Compound	Symmetry	System	expt.	Theory	Remark	Result
N₃Nb₂Ta	P6̄m2	neutral N vacancy defect (next to 6 Nb), in-plane strain: +1.5% biaxial, plane: (0001), cell size: 24 atoms, μi = μi(pure element)	-	r²SCAN	doubtful: it includes the strain energy of another functional's geometry	formation energy E_f 5.06 eV
ordered LiAl₀.₅Ga₀.₅I₄	I4̄2m	-	-	r²SCAN+D3(BJ)	doubtful: so small a gap may close between the k-points	theoretical E_gap 0.02 eV
In₃N₆Sc₂Y	C2/m	(100) surface, thickness t = 7.0 Å	-	r²SCAN	-	E_surf 1.25 J/m^2
Al (aluminium)	Fm3̄m	-	volume 16.60 Å³/atom (diffraction)	revPBE+D3(BJ)	-	volume 15.5 Å³/atom
InGaAl8As10	P1	neutral As vacancy (site 8 of 10), 40-atom cell, from the pure elements	-	SevenNet-0 (machine-learned potential)	-	formation energy E_f 3.31 eV
Ga2AlSb3	P3m1	neutral Ga vacancy (site 1 of 2), 24-atom cell, from the pure elements	-	GGA-PBEsol	doubtful: it includes the strain energy of another functional's geometry	formation energy E_f 2.30 eV
HfN₂OTi₂	I4mm	-	-	GGA-PBEsol	-	electronic density of states near the Fermi level (within about 0.2 eV) 0.463 states/eV per atom; G_Hill 134.4 GPa; isotropic Young's modulus in the Voigt–Reuss–Hill (VRH) scheme 344.7 GPa; C11 464.4 GPa; C12 242.2 GPa; C13 117.1 GPa
w-boron nitride	-	(112̄0) surface, thickness t = 10.2 Å	-	r²SCAN	-	E_surf 2.39 J/m^2
ordered Ge₀.₅Si₀.₅O₂	Cmmm	(010) surface, thickness t = 12.3 Å	-	PBE+D3	-	E_vac − E_CBM 5.41 eV
WC-type MoN	P-6m2	(11-20) surface, 8.5 Å film	MoN (phase not stated): work function 5.33 eV (capacitor top electrode material)	GGA-PBEsol	-	work function φ 4.39 eV
orthorhombic platinum monosilicide	Pnma	(100) surface, thickness t = 11.2 Å	-	vdW-DF-cx	-	electronic density of states near the Fermi level (within about 0.2 eV) 0.273 states/eV per atom
Nb₂Zr	Fd3̄m	Hf atom occupying a Zr lattice site, with 25% hafnium	-	optB88-vdW	-	electronic density of states near the Fermi level (within about 0.4 eV) 1.513 states/eV per atom